DFT results

When CdTe2 (space group Pbca) (temperature: 600, bands: hse06, carriers: electrons, doping: 19) is calculated with AMSET without the carriers' screening of phonons (r2SCAN's bands fitted to HSE06's, with spin-orbit coupling), the S (AMSET, n_e = 10¹⁹ cm⁻³, T = 600 K) is -416 μV K⁻¹, the AMSET-calculated power factor (PF) at 600 K, maximised over electron concentration is 14.4 μW/(cm K²), the maximum n-type power factor along the best axis at 600 K (AMSET) is 20.0 μW/(cm K²), the AMSET n-type PF_best/PF_worst at 600 K and the optimal doping for the best axis is 1.8 and the maximum n-type thermoelectric figure of merit at 600 K for an assumed κ_L is 0.62.

We ran r²SCAN on Fe2OsTe6 (space group P-31m) (temperature: 300) and found that its phonon thermal conductivity along the c axis at 300 K from r2SCAN Boltzmann transport calculations is 12.17 W m-1 K-1 and its r2SCAN isotope effect P = (κ_pure − κ_nat)/κ_nat on the lattice thermal conductivity at 300 K is 7.4 %.

When MnIn2O4 (space group Fd-3m) is calculated with r2SCAN+U, the crystallographic density D_x is 6.25 g/cm3 and the energy relative to competing phases is -6 meV atom⁻¹.

When V6SiAs (space group Pm-3) is calculated with r2SCAN+rVV10, the atomic volume is 12.8 Å³/atom.

We ran r²SCAN on V5MoGe2 (space group C2) and found that its enthalpy of formation is -0.38 eV/atom.

When Mo3C2H (space group Immm) is calculated with r²SCAN, the crystallographic density D_x is 8.79 g/cm3, the cohesive energy E_c is 5.77 eV/atom and the Fermi-level density of states is 0.429 per eV per atom.

When chalcopyrite MgSiAs2 (space group I-42d) (bands: hse06, direction: fastest, kelvin: 300, field: 100, length: 50) is calculated with ensemble Monte Carlo (on r2SCAN's valleys corrected by HSE06), the maximum of the electron velocity–field curve is 1.15 10⁷ cm/s, the field E at which electron v_d reaches 90% of v_max is 31 kV/cm, the drop in electron drift velocity from its peak to its value at twice the peak field is 18 %, the electron v_d (100 kV/cm) is 0.92 10⁷ cm/s, the ensemble-averaged electron energy at a field strength of 100 kV/cm is 0.364 eV and the electron v_avg from x = 0 to 50 nm under an applied field of 100 kV/cm is 1.65 10⁷ cm/s.

We ran r2SCAN's bands fitted to HSE06's (with spin-orbit coupling) on wurtzite GaP (space group P63mc) (temperature: 300, bands: hse06, carriers: holes, doping: 19) and found that its band-gap energy of the bands employed, from HSE06 with spin-orbit coupling (SOC) is 2.14 eV.

We ran DD-RSH-CAM with spin-orbit coupling on KNaTa2O6 (space group Fm-3m) and found that its theoretical VBM–CBM gap is 4.60 eV.

We ran r2SCAN with the gap of HSE06, with independent particles on HfGeS4 (space group C2/m) and found that its optical constant k of the film at 193 nm is 1.05 and its film RI at 193 nm is 2.56.

We ran r2SCAN+U on Ni4VO4(PO4)F2 (space group P21/c) (temperature: 300) and found that its Γ_4ph/Γ_total of heat-carrying phonons at 300 K (r2SCAN+U, BTE) is 8.5 % and its phonon mean free path at 50% cumulative lattice thermal conductivity at 300 K (BTE, r2SCAN+U) is 21.2 nm.

We ran r²SCAN on BeB2ON2 (space group Cmc21) and found that its enthalpy of formation is -1.72 eV/atom.

When orthorhombic Ca2Sn (temperature: 600, bands: hse06, carriers: electrons, doping: 19) is calculated with phonons at Γ and the response to a field (r2SCAN), the static dielectric constant used in AMSET is 24.3 and the effective polar optical phonon energy ħω_po is 20 meV.

When ZnAlSiN3 (space group Cm) is calculated with r²SCAN, the modulus of rigidity (G) is 126 GPa and the Young's modulus is 315 GPa.

We ran r2SCANh on SrZrSeS2 (space group Pnma) and found that its enthalpy of formation is -2.04 eV/atom.

We ran HSE06 on CaMgCd2O4 (space group Pmn21) and found that its theoretical VBM–CBM gap is 2.89 eV.

We ran r²SCAN on Mg3N2 (space group R-3c) and found that its atomic volume is 12.0 Å³/atom.

When SrCa2Sn3N6 (space group P-3m1) is calculated with r2SCAN+rVV10, the total magnetic moment per atom is 0.00 μB/atom.

We ran r²SCAN on the (131) surface of LaNiSn2 (space group Cmcm) (no spin) and found that its E_surf is 0.87 J/m².

When brownmillerite-type Ca2Al2O5 is calculated with r²SCAN, the total magnetic moment per atom is 0.00 μB/atom.

We ran r²SCAN on the (201) surface of LaNdRhIrO6 (space group Cm) (remark: may be polar) and found that its E_surf is 1.66 J/m².

We ran r²SCAN on tetragonal zircon BiVO4 (space group I41/amd) (temperature: 300) and found that its maximum directional lattice thermal conductivity at 300 K from the Boltzmann transport equation with r2SCAN is 2.50 W m-1 K-1, its κ_L (avg., isotopically pure, 300 K, r2SCAN-BTE) is 1.86 W m-1 K-1, its relative weight of four-phonon processes in the scattering of heat-conducting phonons at 300 K (r2SCAN Boltzmann transport) is 19.8 %, its phonon mean free path at 50% cumulative lattice thermal conductivity at 300 K (BTE, r2SCAN) is 3.4 nm, its κ_lat along the a axis at 300 K from the phonon Boltzmann equation in r2SCAN is 1.53 W m-1 K-1 and its phonon thermal conductivity along b at 300 K from r²SCAN Boltzmann transport calculations is 1.53 W m-1 K-1. Measurements on BiVO4 (C2/c) find a thermal conductivity of 1.74 W/(m K) (polycrystal, 96% dense, 295 K, laser flash diffusivity with DSC heat capacity).

When LuZrCdTl5 (space group P4/mmm) (spin-orbit: if heavy) is calculated with Eliashberg theory (on r2SCAN's linear response, with PBEsol's spin-orbit correction), the isotropic Eliashberg T_c (r2SCAN, SOC-corrected where applicable) is 1.1 K, the anisotropic Eliashberg T_c (r2SCAN, with any spin-orbit correction) is 1.1 K, the electron-phonon mass enhancement parameter λ at the r2SCAN level, after any spin-orbit coupling correction is 0.58, the logarithmic average phonon frequency ω_log in r2SCAN, including any spin-orbit correction is 7.7 meV, the γ (r2SCAN, with SOC correction if any) is 13.46 mJ/(mol K²) and the clean-limit λ_L (r2SCAN, SOC-corrected where applicable) is 57 nm.

When Mg2CdV2O8 (space group P21/c) (temperature: 300) is calculated with Boltzmann equation in r2SCAN, the direction-averaged lattice contribution to the thermal conductivity at 300 K from Boltzmann transport theory at the r2SCAN level is 1.29 W m-1 K-1, the κ_lat along the lowest-conductivity axis (T = 300 K, BTE, r²SCAN) is 1.17 W m-1 K-1, the r2SCAN Boltzmann-transport lattice thermal conductivity anisotropy (highest/lowest direction) at 300 K is 1.32, the mean relative phonon linewidth at 300 K (BTE, r2SCAN) is 6.02 % and the relative coherence contribution to the lattice thermal conductivity at 300 K (BTE, r2SCAN) is 64.12 %.